Q: What does PBEsol give for Pb_Pd in PdNiTe₂Se₂ (P2/m) (on 1 of 4 sublattice sites) (remark: doubtful)?
A: The unit cell dimension a is 5.360 Å, the unit-cell parameter b is 3.596 Å, the mean dopant–neighbour distance over the 6 closest atoms is 2.995 Å and the change in average atomic volume is 5.944 %.

Q: What does PBEsol give for ordered RbBr₀.₅I₀.₅ (P4/mmm)?
A: The unit cell dimension a is 5.022 Å and the unit-cell parameter c is 7.102 Å.

Q: What does PBE give for Ca₂SrMgSi₂ (P2₁/c)?
A: The unit cell dimension a is 9.972 Å, the unit-cell parameter b is 8.777 Å, the unit-cell parameter c is 7.513 Å and the conventional-cell β is 91.53 degrees.

Task: estimate the PBE result for Pb_Cu (site 2 of 2) in kesterite Cu₂ZnSnS₄ (on 1 of 8 sublattice sites).
Answer: unit cell dimension a 5.579 Å, unit-cell parameter c 11.10 Å, mean dopant–neighbour distance over the 4 closest atoms 2.779 Å and change in average atomic volume 5.372 %

Q: What does PBE+D3(BJ) give for ZnBi₂Se₄ (R3̄m)?
A: The unit cell dimension a is 4.039 Å, the unit-cell parameter c is 37.44 Å, the calculated density is 7.528 g/cm3, the average nearest-neighbour interatomic distance is 2.777 Å and the mean interlayer d-spacing is 12.48 Å.

Task: estimate the r2SCAN result for Ba₂ZrPbO₆ (P4/mmm).
Answer: unit cell dimension a 4.250 Å, unit-cell parameter c 8.459 Å, calculated density 7.273 g/cm3, average nearest-neighbour interatomic distance 2.282 Å and mean Pb–neighbor distance (6 nearest neighbors) 2.136 Å

Q: What does PBEsol give for CrF₃ (R3̄c)?
A: The unit cell dimension a is 4.909 Å and the unit-cell parameter c is 13.22 Å.
When it is measured, a = 4.986, c = 13.214 Å (time-of-flight neutron powder diffraction).

Task: estimate the PBE result for Zn substituting for Ga in GaIn3N4 (P-43m) (1 in 4).
Answer: unit cell dimension a 4.922 Å, mean dopant–neighbour distance over the 4 closest atoms 2.076 Å and change in average atomic volume 0.335 %

Task: estimate the PBEsol result for Ba2TiSnO6 (Fm-3m).
Answer: unit cell dimension a 8.103 Å, calculated density 6.707 g/cm3, average nearest-neighbour interatomic distance 2.164 Å and mean Ba–neighbor distance (12 nearest neighbors) 2.865 Å

Q: What does PBEsol give for Ga₂AlAsSb₂ (Imm2)?
A: The unit cell dimension a is 4.234 Å, the unit-cell parameter b is 4.241 Å, the unit-cell parameter c is 17.85 Å, the calculated density is 5.024 g/cm3, the average nearest-neighbour interatomic distance is 2.568 Å and the minimum distance between any two atoms is 2.505 Å.

Task: estimate the r2SCAN result for H substituting for N in Ta2CN (Pmma) (1 in 8).
Answer: unit cell dimension a 5.788 Å, unit-cell parameter b 3.002 Å, unit-cell parameter c 5.183 Å, mean dopant–neighbour distance over the 6 closest atoms 2.323 Å and change in average atomic volume 0.198 %

Q: What does r2SCAN give for W_Ti in Hf₃TiAl₂C₂ (P3m1) (on 1 of 4 sublattice sites)?
A: The unit cell dimension a is 3.211 Å, the unit-cell parameter c is 14.11 Å, the mean dopant–neighbour distance over the 3 closest atoms is 2.128 Å and the change in average atomic volume is -0.766 %.

Q: What does r2SCAN give for In₃NP₂ (Pm)?
A: The unit cell dimension a is 6.859 Å, the unit-cell parameter b is 3.957 Å and the unit-cell parameter c is 9.675 Å.

Q: What does PBEsol give for MoCrAlC (P6₃mc)?
A: The unit cell dimension a is 2.913 Å and the unit-cell parameter c is 13.02 Å.

Q: What does PBEsol give for Ti substituting for V (5-fold site) in AlVC2 (P3m1) (under +2% of biaxial strain in the (0001) plane (on the ordered crystal's own axes), 1 in 8)?
A: The unit cell dimension a is 3.465 Å, the unit-cell parameter c is 8.324 Å, the mean dopant–neighbour distance over the 5 closest atoms is 2.078 Å and the change in average atomic volume is 0.619 %.

Task: estimate the PBE+D3(BJ) result for TaSnS₂Se₂ (P3m1).
Answer: unit cell dimension a 3.575 Å and unit-cell parameter c 11.86 Å

Task: estimate the r2SCAN result for hexagonal Na₃Bi (P6₃/mmc).
Answer: unit cell dimension a 5.417 Å and unit-cell parameter c 9.620 Å
Experiment gives Na3Bi (P63/mmc) a = 5.459, c = 9.674 Å (Na3As type).

Task: estimate the PBE result for Ga_Zn (site 2 of 2) in ordered Mg₀.₅Zn₀.₅O (P3m1) (12.5% Ga substitution).
Answer: unit cell dimension a 3.303 Å, unit-cell parameter c 10.48 Å, mean dopant–neighbour distance over the 4 closest atoms 1.925 Å and change in average atomic volume 0.739 %

Task: estimate the rev-vdW-DF2 result for Pb substituting for Sb in YGe2SbTe5 (P3m1) (1 in 4).
Answer: unit cell dimension a 4.267 Å, unit-cell parameter c 17.38 Å, mean dopant–neighbour distance over the 6 closest atoms 3.211 Å and change in average atomic volume 0.539 %

Task: estimate the PBE result for In_Sn in ilmenite-type ZnSnO₃ (R3̄) (on 1 of 8 sublattice sites).
Answer: unit cell dimension a 5.384 Å, unit-cell parameter c 14.28 Å, mean dopant–neighbour distance over the 6 closest atoms 2.204 Å and change in average atomic volume 0.085 %

Task: estimate the PBEsol result for La₅YO₉ (R3).
Answer: unit cell dimension a 6.691 Å and unit-cell parameter c 17.98 Å

Task: estimate the PBE result for Te substituting for Se (site 4 of 4) in MnZn5Se6 (Pmm2) (1 in 12).
Answer: unit cell dimension a 4.083 Å, unit-cell parameter b 12.32 Å, unit-cell parameter c 5.781 Å, mean dopant–neighbour distance over the 4 closest atoms 2.661 Å and change in average atomic volume 1.809 %

Q: What does PBEsol give for Zr substituting for Nb in Hf3Nb2Al3 (P63/mcm) (1 in 8)?
A: The unit cell dimension a is 8.033 Å, the unit-cell parameter c is 5.306 Å, the mean dopant–neighbour distance over the 8 closest atoms is 2.795 Å and the change in average atomic volume is 0.869 %.

Task: estimate the PBEsol result for S_N (next to 1 Si) in ZnSiN₂ (P3m1) (+3.6% biaxial strain in the (0001) plane (indexed on the ordered cell), 1 in 18).
Answer: unit cell dimension a 3.153 Å, unit-cell parameter c 5.197 Å, ⟨dNN⟩ at the dopant site 2.101 Å and change in average atomic volume 1.380 %

Task: estimate the LDA result for ordered In₀.₅Ga₀.₅N (P3m1).
Answer: unit cell dimension a 3.319 Å and unit-cell parameter c 16.35 Å

Q: What does PBEsol give for Pb_Al (site 4 of 4) in GaAl₂N₃ (Cm) (on 1 of 12 sublattice sites)?
A: The unit cell dimension a is 11.63 Å, the unit-cell parameter b is 3.173 Å, the unit-cell parameter c is 7.525 Å, the mean dopant–neighbour distance over the 4 closest atoms is 2.242 Å and the change in average atomic volume is 3.757 %.

Q: What does PBEsol give for Pt substituting for Cr in CuCr2S4 (I41/amd) (1 in 8)?
A: The unit cell dimension a is 6.864 Å, the unit-cell parameter c is 9.713 Å, the mean dopant–neighbour distance over the 6 closest atoms is 2.382 Å and the change in average atomic volume is 0.875 %.

Task: estimate the PBEsol result for Sc2AlN3 (Cmc21).
Answer: unit cell dimension a 10.65 Å, unit-cell parameter b 6.136 Å, unit-cell parameter c 4.452 Å, calculated density 3.629 g/cm3, average nearest-neighbour interatomic distance 1.964 Å and mean Al–neighbor distance (4 nearest neighbors) 1.945 Å

Q: What does PBE+D3(BJ) give for MoReS₄ (Cm)?
A: The unit cell dimension a is 12.14 Å, the unit-cell parameter b is 3.115 Å, the unit-cell parameter c is 5.455 Å, the calculated density is 6.685 g/cm3, the average nearest-neighbour interatomic distance is 2.385 Å and the conventional-cell β is 98.70 degrees.

Q: What does PBEsol give for Hf_Nb in Li₂NbAsO₆ (R3) (on 1 of 4 sublattice sites)?
A: The unit cell dimension a is 5.077 Å, the unit-cell parameter c is 13.92 Å, the mean dopant–neighbour distance over the 6 closest atoms is 2.070 Å and the change in average atomic volume is 0.718 %.

Q: What does PBEsol give for Pt_Cu in theta-Al₂Cu (I4/mcm) (on 1 of 8 sublattice sites)?
A: The unit cell dimension a is 6.022 Å, the unit-cell parameter c is 4.859 Å, the mean dopant–neighbour distance over the 10 closest atoms is 2.573 Å and the change in average atomic volume is 1.441 %.

Task: estimate the PBE result for Mg2ZrTiS6 (R3).
Answer: unit cell dimension a 6.356 Å and unit-cell parameter c 17.47 Å